* MgNi4P2 [R-3m, #166], (11-20)-oriented surface, 5.6 Å film: DFT (PBEsol) calculated band gap 0.00 eV
* Mn2FePtNi4Pd4 [P1, #1]: r²SCAN+rVV10 calculated band gap 0.00 eV
* CaMgZn2Se4 [Amm2, #38]: WC calculated band gap 1.56 eV
* Ti3W5O16 [P1]: HSE06 hybrid DFT calculated band gap 0.47 eV
* Pd4Ag2Hg [Immm]: HSE06 hybrid DFT calculated band gap 0.00 eV
* PtPd3 [I4/mmm], (100) surface, 3.9 Å film: r²SCAN+SOC calculated band gap 0.00 eV
* ZrPbO4 [I41md, #109]: HSE06 hybrid DFT calculated band gap 2.43 eV
* Zr2PtSi2 [Immm], (100) surface, 5.7 Å film: r²SCAN+SOC calculated band gap 0.00 eV
* Sb2SeS3 [Cm, #8]: HSE06+D3 calculated band gap 1.72 eV
* SrAu3Sn2 [C2/m, #12], (110)-oriented surface, 9.2 Å film: DFT-LDA calculated band gap 0.00 eV
* GeC [P2/m]: B1WC calculated band gap 0.95 eV
* BaSrSi [F-43m, #216]: r²SCAN+SOC calculated band gap 0.32 eV
* Ca2Mg3Y [P4/mmm, #123], (110)-oriented surface, 8.1 Å film: HISS calculated band gap 0.00 eV
* MgHgZnTe3 [Cm, #8], (010)-oriented surface, 4.5 Å film: HSE06 hybrid DFT calculated band gap 2.82 eV
* Hf2CuZn6 [P-3m1, #164], (10-10)-oriented surface, 9.2 Å film: r2SCAN meta-GGA calculated band gap 0.00 eV
* beta-cesium lead bromide: HSE06 hybrid DFT calculated band gap 2.54 eV
* BeCuGaSe3 [Cm, #8]: r2SCAN meta-GGA calculated band gap 1.02 eV
* PtZnIn, (110)-oriented film, about 11 Å thick, with Ga for the outermost In: HSE06 hybrid DFT calculated band gap 0.00 eV
* Hf2Ta3, (001) film, about 9 Å thick ({433} on the underlying cubic axes), with Ti for the outermost Hf: DFT (PBEsol) calculated band gap 0.00 eV
* MnCoS2 [P-4m2, #115]: DFT-LDA calculated band gap 0.00 eV
* Hg3SSe2 [Cmc21, #36], (100)-oriented surface, 19.2 Å film: rev-vdW-DF2 (remark: doubtful: the gap is so narrow that the bands may be crossed or inverted) calculated band gap 0.11 eV
* Sc2SbSe [P-6m2, #187], (11-20)-oriented surface, 9.8 Å film: HSE06 hybrid DFT calculated band gap 0.00 eV
* Zr2RuZn [P4/mmm, #123], (110)-oriented surface, 6.9 Å film: DFT (PBEsol) calculated band gap 0.00 eV
* Ga4P3Sb [Cm, #8]: HSE06 hybrid DFT calculated band gap 1.03 eV
* Ga3Al2P4Sb [R3m, #160], (11-20)-oriented surface, 3.9 Å film: HSE06 hybrid DFT calculated band gap 2.53 eV
* Pd2CuSn4 [R-3m, #166]: HSE06 hybrid DFT calculated band gap 0.00 eV
* ScTiP [P4/nmm, #129], (101)-oriented surface, 13.1 Å film: HSEsol calculated band gap 0.00 eV
* BaTlAs [P3m1, #156], (11-20)-oriented surface, 6.9 Å film: HSE06 hybrid DFT calculated band gap 1.06 eV
* IrSn4 [P4/nbm, #125]: DFT (PBEsol) calculated band gap 0.00 eV; vs lab value: IrSn4 (I41/acd): band gap 0 eV (a metal, no gap)
* LiF2H [R-3m, #166], (10-10)-oriented surface, 5.2 Å film: GW (G0W0 from PBE) (remark: doubtful) calculated band gap 11.31 eV
* Ba2SiSe2S2 [P21/m, #11]: GLLB-SC calculated band gap 4.49 eV
* RhCo [P-3m1], (11-20) surface, 7.8 Å film: HSE06 hybrid DFT calculated band gap 0.00 eV